compound & space group & case & expt. & theory & remark & magnetic moment per atom [μB/atom] \\
\hline
rhombohedral Li$_{4}$Ag$_{3}$VO$_{6}$ & R3, no. 146 & - & - & PBE+U & - & 0.00 \\
orthorhombic W$_{2}$Rh$_{3}$Co$_{3}$ & Amm2, no. 38 & +3% uniaxial strain along [001] & - & AM05 & - & 0.09 \\
CdNi4O7 & C2/c & - & - & PBE+U & - & 0.00 \\
monoclinic H$_{2}$FeSeO$_{5}$ & C2/c, no. 15 & - & - & DFT-PBE & - & 0.44 \\
orthorhombic RuAl$_{3}$ & Cmmm, no. 65 & on the lattice of AgAl3 & - & DFT-PBE & - & 0.06 \\
α-quartz-type ferric phosphate & - & -1% biaxial strain in the (11-20) plane & - & DFT-PBEsol & not the ground state & 0.83 \\
KCo2Se2 & I4/mmm & - & - & DFT-PBEsol & - & 0.36 \\
rhombohedral Li$_{5}$Cr$_{4}$CoO$_{10}$ & R-3m, no. 166 & - & - & PBE+U & - & 0.60 \\
rhombohedral Mn$_{2}$Fe$_{2}$Pt$_{11}$Ge$_{5}$ & R-3m, no. 166 & - & - & DFT-PBE & - & 0.75 \\
CaCu5-type lanthanum pentanickel & - & - & - & DFT-PBEsol & - & 0.22 \\
rhombohedral Eu$_{2}$Ni$_{12}$Ga$_{5}$ & R-3m, no. 166 & - & - & PBE+U & - & 0.71 \\
MnTe & P63/mmc & +1% biaxial strain in the (11-20) plane & - & DFT-r2SCAN & - & 0.00 \\
BaYMn2O5 & P4/mmm & -2.4% uniaxial strain along [001] & unstrained BaYMn2O5 (P4/nmm): saturation moment per atom = 0.1056 μB (powder, magnetization) & BLYP & not the ground state & 0.81 \\
trigonal Cs$_{2}$CuFeF$_{6}$ & P-3m1, no. 164 & - & - & PBE+U & - & 0.50 \\
tetragonal MnSe (manganese(II) selenide) & I-4m2, no. 119 & -2% biaxial strain in the (110) plane & - & SCAN & - & 0.00 \\
rhombohedral MnCo$_{3}$Ni & R3m, no. 160 & - & - & r2SCAN+rVV10 & - & 1.97 \\